{"compound": "4H-CSi", "method": "Tersoff (force field)", "remark": "without LO-TO splitting", "highest optical phonon frequency at Γ [cm-1]": 990, "lab value": "CSi (3-layer polytype, F-43m): highest zone-centre phonon 795 cm⁻¹ (Raman)"}
{"compound": "cubic CTa", "system": "+0.75% (110) biaxial strain", "method": "DFT-PBEsol", "near-Fermi-level density of states (DOS, window half-width ≈ 0.2 eV) [states/eV per atom]": 0.314, "average electron speed at the Fermi level [10⁵ m/s]": 9.517, "mean in-plane stress σ_∥ (positive = tensile) [GPa]": 4.819}
{"compound": "GeIn2O7Sn", "space_group": "No. 8", "method": "DFT-PBEsol", "electron effective mass [m₀]": 0.22}
{"compound": "Hf2InN5Sc2", "space_group": "No. 166", "system": "+2% axial strain in the [11-20] direction", "method": "DFT-PBE", "c [Å]": 43.31, "density [g/cm³]": 7.896, "average nearest-neighbour interatomic distance [Å]": 2.265, "shortest Sc–neighbor distance in the first coordination shell [Å]": 2.258, "longest Sc–neighbour distance in the first coordination sphere [Å]": 2.298, "average transverse strain [%]": -0.385}
{"compound": "Si8TaW3", "space_group": "No. 139", "method": "DFT-r2SCAN", "theoretical band gap [eV]": 0.00}
{"compound": "ordered Hg0.25Zn0.75S", "space_group": "No. 6", "system": "+1% (010) biaxial strain", "method": "DFT-PBEsol", "E_strained − E_unstrained [meV per atom]": 1.586, "mean in-plane stress σ_∥ (positive = tensile) [GPa]": 1.233}
{"compound": "rock-salt PbTe", "space_group": "Fm-3m", "system": "+1% biaxial strain in the (001) plane", "method": "DFT-PBE", "E_strained − E_unstrained [meV per atom]": 2.278, "mean in-plane stress σ_∥ (positive = tensile) [GPa]": 1.032}
{"compound": "ordered Zr0.5Ti0.5N", "space_group": "No. 123", "method": "DFT (LDA)", "volume per atom [Å3/atom]": 10.5}